{"compound": "SrCr2C2", "space_group": "I4/mmm, No. 139", "system": "+1% biaxial strain in the (001) plane", "method": "PET-OMat-S (machine-learned potential)", "remark": "without LO-TO splitting", "ω_max(Γ) [1/cm]": 587}
{"compound": "SnSi4Ge2C", "space_group": "Pm, No. 6", "system": "+2% biaxial strain in the (001) plane", "method": "PBEsol", "remark": "without LO-TO splitting", "ω_max(Γ) [1/cm]": 736}
{"compound": "V4WCr", "space_group": "P4/mmm, No. 123", "method": "r2SCAN", "remark": "without LO-TO splitting", "ω_max(Γ) [1/cm]": 299}
{"compound": "SrTaIr", "space_group": "P4/nmm, No. 129", "method": "HSE12s", "remark": "without LO-TO splitting", "ω_max(Γ) [1/cm]": 199}
{"compound": "NiAs-type BaO", "space_group": "P63/mmc", "system": "+2% biaxial strain in the (10-10) plane, other dimensions held", "method": "r2SCAN", "remark": "without LO-TO splitting", "ω_max(Γ) [1/cm]": 413, "experimental value": "unstrained BaO (Fm-3m): highest zone-centre phonon = 146 cm⁻¹ (infrared TO mode)"}
{"compound": "Ba2ZnF6", "space_group": "P-3m1, No. 164", "system": "-0.75% uniaxial strain along [0001]", "method": "r2SCAN", "remark": "without LO-TO splitting", "ω_max(Γ) [1/cm]": 452}
{"compound": "Co3PdC", "space_group": "Pm-3m, No. 221", "method": "MACE-MPA-0 (machine-learned potential)", "remark": "without LO-TO splitting", "ω_max(Γ) [1/cm]": 464}
{"compound": "Al2BiAsTe4", "space_group": "P2/m, No. 10", "method": "PBEsol", "remark": "without LO-TO splitting", "ω_max(Γ) [1/cm]": 236}
{"compound": "Mo2P3", "space_group": "P-6m2, No. 187", "system": "+0.75% biaxial strain in the (0001) plane", "method": "r2SCAN", "remark": "without LO-TO splitting", "ω_max(Γ) [1/cm]": 559}
{"compound": "MoCoAl2", "space_group": "P4/mmm, No. 123", "method": "HISS", "remark": "not the ground state; doubtful; without LO-TO splitting", "ω_max(Γ) [1/cm]": 418}
{"compound": "KTlBa2Br6", "space_group": "R3, No. 146", "method": "PET-MAD-S 1.6 (machine-learned potential)", "remark": "without LO-TO splitting", "ω_max(Γ) [1/cm]": 133}
{"compound": "Zr2N", "space_group": "P-3m1, No. 164", "method": "PET-OMat-S (machine-learned potential)", "remark": "without LO-TO splitting", "ω_max(Γ) [1/cm]": 472}
{"compound": "Ba2AgAuO4", "space_group": "C2/m, No. 12", "method": "HSE06", "remark": "without LO-TO splitting", "ω_max(Γ) [1/cm]": 609}
{"compound": "yttrium fluorosulfide", "space_group": "P6_3mc, No. 186", "method": "PBEsol", "remark": "without LO-TO splitting", "ω_max(Γ) [1/cm]": 333}
{"compound": "Ni2In", "space_group": "Fd-3m", "method": "LDA", "remark": "without LO-TO splitting", "ω_max(Γ) [1/cm]": 346}
{"compound": "GeNb2GaSb2", "space_group": "P-4m2, No. 115", "method": "rev-vdW-DF2", "remark": "without LO-TO splitting", "ω_max(Γ) [1/cm]": 228}
{"compound": "AgCu2SbTe4", "space_group": "I-42m", "system": "-1.5% biaxial strain in the (110) plane", "method": "PBEsol", "remark": "without LO-TO splitting", "ω_max(Γ) [1/cm]": 193}
{"compound": "L12 CrPd3", "space_group": "Pm-3m", "method": "HSEsol", "remark": "not the ground state; without LO-TO splitting", "ω_max(Γ) [1/cm]": 214}
{"compound": "ZnCd3SSe2Te", "space_group": "Cm, No. 8", "system": "+3% uniaxial strain along [010]", "method": "HSE06", "remark": "without LO-TO splitting", "ω_max(Γ) [1/cm]": 263}
{"compound": "WVMo2S8", "space_group": "P-6m2", "method": "r²SCAN+D3(BJ)", "remark": "without LO-TO splitting", "ω_max(Γ) [1/cm]": 472}
{"compound": "Cd5HgS4Se2", "space_group": "P-3m1, No. 164", "method": "PET-OMAD-S (machine-learned potential)", "remark": "without LO-TO splitting", "ω_max(Γ) [1/cm]": 244}
{"compound": "CaCdAl8O14", "space_group": "C2", "system": "+0.75% uniaxial strain along [010]", "method": "r2SCAN", "remark": "without LO-TO splitting", "ω_max(Γ) [1/cm]": 927}
{"compound": "r-boron nitride", "system": "-1% biaxial strain in the (0001) plane", "method": "LDA", "remark": "without LO-TO splitting", "ω_max(Γ) [1/cm]": 1475, "experimental value": "unstrained BN (rhombohedral, ABC stacking, R3m): highest zone-centre phonon = 1366 cm⁻¹ (powder, Raman spectroscopy)"}
{"compound": "ZnCu2SiS4", "space_group": "Pmn21", "method": "SevenNet-l3i5 (machine-learned potential)", "remark": "without LO-TO splitting", "ω_max(Γ) [1/cm]": 484}
{"compound": "BaSrAsI", "space_group": "R3m, No. 160", "method": "PET-OMat-S (machine-learned potential)", "remark": "without LO-TO splitting", "ω_max(Γ) [1/cm]": 140}
{"compound": "NbTe2Br2", "space_group": "P-1, No. 2", "system": "+4.5% biaxial strain in the (001) plane", "method": "rVV10", "remark": "without LO-TO splitting", "ω_max(Γ) [1/cm]": 241}
{"compound": "LiSr2AgO4", "space_group": "P4/mmm, No. 123", "system": "-1.5% uniaxial strain along [001]", "method": "HSE06", "remark": "without LO-TO splitting", "ω_max(Γ) [1/cm]": 599}
{"compound": "Ti2TaN3", "space_group": "I4/mmm, No. 139", "method": "PET-OMAD-S (machine-learned potential)", "remark": "without LO-TO splitting", "ω_max(Γ) [1/cm]": 615}
{"compound": "C15 TiCo2", "space_group": "Fd-3m", "system": "+2% biaxial strain in the (110) plane", "method": "PET-MAD-S 1.6 (machine-learned potential)", "remark": "without LO-TO splitting", "ω_max(Γ) [1/cm]": 382}
{"compound": "barium aluminate", "space_group": "Ama2, No. 40", "system": "+2% biaxial strain in the (001) plane", "method": "PBEsol", "remark": "without LO-TO splitting", "ω_max(Γ) [1/cm]": 893}
{"compound": "mercury telluride", "space_group": "P4_2/mnm, No. 136", "method": "PBEsol", "remark": "without LO-TO splitting", "ω_max(Γ) [1/cm]": 139, "experimental value": "HgTe (zinc blende, F-43m): highest zone-centre phonon = 116 cm⁻¹ (film, 1.5 K, resonant Raman scattering)"}
{"compound": "YPd2Sn", "space_group": "Fm-3m", "system": "at 2.5 GPa", "method": "PET-OMAD-S (machine-learned potential)", "remark": "without LO-TO splitting", "ω_max(Γ) [1/cm]": 181}